We ran PBEsol on In incorporated on the Fe sublattice (InFe) in calcite-type FeBO3 in R-3c, no. 167 (site fraction 1/8) and found that its total spin moment per cell is 4.998 Bohr magnetons and its largest on-site spin moment is 3.901 Bohr magnetons.
When N incorporated on the C sublattice (NC) (site 5 of 5) in Al4HfZrC5 in Cm, no. 8 (site fraction 1/15) is calculated with PBE, the unit-cell parameter a is 5.773 Å, the unit-cell parameter b is 3.333 Å, the cell parameter along the c axis is 13.84 Å, the average distance from the dopant site to its 6 nearest neighbors is 2.283 Å and the lattice volume change on a per-atom basis is -0.410 %.
We ran r2SCAN on the (11-20) facet of Sn5SeTe4 in R-3m, no. 166 (t_film = 6.6 Å) and found that its workfunction is 4.36 eV.
When ZnCdHfGeO6 in R3, no. 146 is calculated with PBE, the E_form is -1.99 eV per atom.
When a neutral Se vacancy (VSe) in Na2SeO3 in P321, no. 150 (36-atom supercell, referenced to the pure elements) is calculated with PBEsol, the defect formation energy is 7.68 eV.
When Si incorporated on the As sublattice (SiAs) (next to 3 Al and 1 Ga) in Ga2AlAs3 in P21, no. 4 (site fraction 1/12) is calculated with r2SCAN, the unit-cell parameter a is 3.983 Å, the unit-cell parameter b is 6.620 Å, the cell parameter along the c axis is 10.56 Å, the average distance from the dopant site to its 4 nearest neighbors is 2.414 Å and the lattice volume change on a per-atom basis is 0.011 %.
We ran PBEsol on P incorporated on the Se sublattice (PSe) in Ca6Pb2NSe in Fm-3m, no. 225 (site fraction 1/4) (remark: doubtful) and found that its DOS near E_F (about ±0.4 eV) is 0.416 states/eV per atom.
We ran PBEsol on Mg4SnGeO4Se4 in Cm, no. 8 and found that its average volume per atom is 20.6 Å³/atom.
We ran PBE on the (100) facet of CrTaO4 in Cmmm, no. 65 (t_film = 9.8 Å) and found that its workfunction is 4.92 eV.
When the (110) surface of Co2PtPd in Pmmm (8.7 Å film) is calculated with PBEsol, the workfunction is 5.03 eV.
When the (0001) facet of C40 MoSi2 (t_film = 6.6 Å) is calculated with r2SCAN, the workfunction is 4.22 eV. In the lab, MoSi2 (I4/mmm) shows a work function of 4.73 eV.
We ran LDA on the (100) facet of α-cristobalite-like CO2 (t_film = 8.0 Å) and found that its ionization potential (IP) is 8.46 eV.
We ran PBE on a neutral Ta vacancy (VTa) in TaMoN2 in P-3m1, no. 164 (36-atom supercell) and found that its DOS near E_F (about ±0.4 eV) is 0.334 states/eV per atom.
We ran PBEsol on orthorhombic PtSi and found that its E_form is -0.73 eV per atom. Experiment gives it a formation enthalpy of -120 kJ/mol (298.15 K).
When YLuNb2O8 in P1, no. 1 is calculated with MACE-MPA-0 (machine-learned potential), the average volume per atom is 12.3 Å³/atom.
We ran rev-vdW-DF2 on a 2D sheet of 3R-MoSe2 (1 ML) and found that its average nearest-neighbor distance is 2.537 Å, its thickness between the outermost atoms is 3.353 Å and its unit-cell parameter a is 3.299 Å.
When the (11-20) surface of InF3 in R-3c (13.5 Å film) is calculated with MACE-MPA-0 (machine-learned potential), the specific surface energy is 0.69 J m⁻².
When the (100) surface of Au2Cu5 in C2/m (4.4 Å film) is calculated with PBEsol, the average nearest-neighbor distance is 2.524 Å, the z_max − z_min of the slab's atomic positions is 3.567 Å and the shortest interatomic distance is 2.416 Å.
When CsKBr2 in R-3m is calculated with PBE, the unit-cell parameter a is 4.962 Å, the cell parameter along the c axis is 24.54 Å, the ρ_calc is 3.159 g cm⁻³, the average nearest-neighbor distance is 3.464 Å and the shortest interatomic distance is 3.405 Å.
When the (11-20) facet of AgInTe2 in R3m, no. 160 (t_film = 4.4 Å) is calculated with PBEsol, the specific surface energy is 0.30 J m⁻².
We ran r2SCAN on HfTi3N4 in C2/m, no. 12 and found that its DOS near E_F (about ±0.4 eV) is 0.396 states/eV per atom.
When N substituting for C (next to 1 Si) in ZrSiC2 in R3m (under +3.6% of biaxial strain in the (0001) plane (on the ordered crystal's own axes), 1 in 14) is calculated with LDA (remark: doubtful: it includes the strain energy of another functional's geometry), the ΔE_sub is -3.23 eV.
When a 2D sheet of Zn3CdCl8 in R-3m, no. 166 (2L) is calculated with r²SCAN+D3(BJ), the EA is 3.24 eV.
When the (101) surface of Co2B in I4/mcm (4.8 Å film) is calculated with SevenNet-0 (machine-learned potential), the specific surface energy is 2.46 J m⁻².